Within r²SCAN, Ba3SrO4 in Pm-3m is found to have a volume of 20.4 Å³ per atom.
When CsPrZnTe3 (Cmcm) is measured, the volume is 37.15 Å³/atom (153 K, diffraction). Within r²SCAN+rVV10, CsPrZnTe3 in Cmcm is found to have a volume of 37.6 Å³ per atom.
Ta on Y's site in Y2MoO6 in C2/c was studied in the study of a defect in HSE06 (with r²SCAN's lattice and size correction), where its defect's deepest level by HSE06, from the nearer band edge equals 0.82 eV.
BiInTe2 in R3m was studied in GGA-PBEsol, where its mean surface energy of the equilibrium shape equals 0.273 J/m², its flatness of the equilibrium shape equals 1.32, its elongation of the equilibrium shape equals 1, its sphericity of the equilibrium shape equals 0.92 and its formation energy of a 5 nm particle equals -0.120 eV per atom.